Within r²SCAN, Cs2BaOsO6 (Fm-3m) is found to have a non-SOC r2SCAN band gap of 1.42 eV.
Cs4PbCl6 (R-3c) was studied in r²SCAN, where its non-SOC r2SCAN band gap equals 4.61 eV. When it is measured, the optical gap is 4.32 eV (polycrystal, optical absorption).